DFT results

With LDA, we obtain for YTlSeTe [P-6m2] a ΔH_f of -1.18 eV per atom.
Calculations on tetragonal WZr2Si2 [P4/mbm, tetragonal] (biaxially strained by +2.4% in the (001) plane) with r2SCAN yield a reflectance at 589 nm of 49.71 %, a k at 589 nm of 2.750, a refractive index n (λ = 193 nm) of 2.312 and a k at 193 nm of 2.389.
Calculations on orthorhombic Al4Pt2NiRh [Imm2, orthorhombic] (with the lattice vectors of RhNiCu2Al4) with PBEsol yield a calculated band gap of 0.00 eV.
With GW (G0W0@r²SCAN), we obtain for triclinic C4H4Br2 [P-1, triclinic] (with the lattice vectors of C4H4I2) a calculated minimum direct band gap of 5.948 eV.
With r2SCAN, we obtain for orthorhombic Au5W [Cmmm, orthorhombic] an average volume per atom of 17.2 Å^3/atom.
With PBEsol, we obtain for cubic GaGe [F-43m, cubic] (with the lattice vectors of SnGe) an elastic stiffness c44 of 10.66 GPa, a Poisson's ratio (Hill) of 0.333, a speed of sound (longitudinal, polycrystalline) of 2.573 km/s, an isotropic aggregate V_S of 1.287 km/s and a θ_D from elastic constants of 140.8 K.
With MS-B86bl, we obtain for rhombohedral Zn3HgSTe3 [R3m, rhombohedral] (remark: doubtful: the cell isn't fully relaxed) a ΔH_f of -0.37 eV per atom.
Calculations on trigonal Al2NbW3N2 [P3m1, trigonal] with LDA yield a DOS within ~0.2 eV of E_F of 0.683 states/eV per atom.
Calculations on monoclinic AgVO3 (silver metavanadate) [C2/m, monoclinic] with r2SCAN yield a calculated minimum direct band gap of 1.756 eV.
Calculations on monoclinic AuCu5Mg8Ge2 [C2/m, monoclinic] (pressurized to 4 GPa) with SevenNet-0 (machine-learned potential) yield an average volume per atom of 16.0 Å^3/atom.
With SevenNet-l3i5 (machine-learned potential), we obtain for tetragonal In9CeCa2 [I4/mmm, tetragonal] a G_VRH of 12.58 GPa, a VRH-averaged elastic modulus E of 33.93 GPa, an elastic stiffness c11 of 56.96 GPa, an elastic stiffness c12 of 24.62 GPa, an elastic stiffness c13 of 31.12 GPa and an elastic stiffness c33 of 49.20 GPa.
Calculations on tetragonal AlCu3Ag4 [I4/mmm, tetragonal] (with the lattice vectors of Pt4Cu3Al) with LAK yield a DOS within ~0.2 eV of E_F of 0.282 states/eV per atom.
With PBEsol, we obtain for monoclinic TaBiBa2O6 (+3% (010) biaxial strain, out-of-plane dimension fixed) a calculated minimum direct band gap of 2.482 eV. In experiments on TaBiBa2O6 (R-3), the band gap is 3.2 eV (film, 40 nm, optical absorption).
Calculations on cubic Ti3Ta5 [Im-3m, cubic] with EAM (force field) (remark: without LO-TO splitting) yield an ω_max(Γ) of 243 cm⁻¹.
With vdW-DF-C09, we obtain for monoclinic ZrHf2Pb2O8 [C2/m, monoclinic] (pressurized to 20 GPa) a calculated band gap of 2.94 eV.
With MACE-MPA-0 (machine-learned potential), we obtain for CrCu2 [Pnma] (remark: not the ground state) a K_0 of 106 GPa.
Calculations on MnNi5Fe2 [I4/mmm] (-2% biaxial strain in the (001) plane) with PBEsol yield a DOS within ~0.2 eV of E_F of 0.916 states/eV per atom, a spin polarization P close to the Fermi level of -9.79 %, a maximum atom-resolved spin moment of 3.094 Bohr magnetons and an average of the two in-plane principal stresses (tension taken as positive) of -5.811 GPa.
With sX-LDA, we obtain for tetragonal Be4RbAs3 [P4/mmm, tetragonal] a calculated minimum direct band gap of 1.185 eV.
Calculations on tetragonal Li4Rb3KTe4 [I4mm, tetragonal] (biaxially strained by -0.5% in the (001) plane) with HSE06 yield a calculated band gap of 3.11 eV.
With GLLB-SC, we obtain for cubic C12O12Ru4S4 [I-43m, cubic] (pressurized to 3 GPa) a CBM effective mass of 3.57 m_0.
Calculations on triclinic SnIn2S [P1, triclinic] with r2SCAN yield an average volume per atom of 31.4 Å^3/atom.
Calculations on tetragonal ZrLa2N2Se2 [I4/mmm, tetragonal] with r2SCAN yield an average volume per atom of 20.3 Å^3/atom.
Calculations on orthorhombic FeMn5 [Amm2, orthorhombic] with MEAM (force field) (remark: without LO-TO splitting) yield an ω_max(Γ) of 239 cm⁻¹.
With SCAN, we obtain for Ti6MoWFe4 [I4/mmm] (remark: doubtful: it includes the strain energy of another functional's geometry) a ΔH_f of -0.22 eV per atom.